Formula & Symmetry & System & Functional & Cell volume per atom [Å³/atom] & observed \\
\hline
orthorhombic Ti$_3$Sn & - & -3% equibiaxial strain in (001) & HSE & 17 & - \\
Hf7W6O30 & P3 & - & DFT-LDA & 13 & - \\
SrAg$_4$Zn & P-6m2 & +1% equibiaxial strain in (0001) & optB88-vdW & 22 & - \\
Ge$_3$Si$_4$C$_3$ & R3m & - & r²SCAN & 15 & - \\
monoclinic CaGe$_2$O$_5$ & - & +2.4% equibiaxial strain in (100) & rigid-ion Morse (force field) & 12 & unstrained CaGe2O5 (P1): volume = 11.28 Å³/atom (diffraction) \\
Cd4SeTeS2 & Amm2 & -0.8% biaxial strain in the (100) plane & r²SCAN & 28 & - \\
ZrTi$_3$B$_2$ & P-1 & +0.75% equibiaxial strain in (100) & r²SCAN & 14 & - \\
IrPt$_2$CoAl$_4$ & Cmmm & - & SG4 & 13 & - \\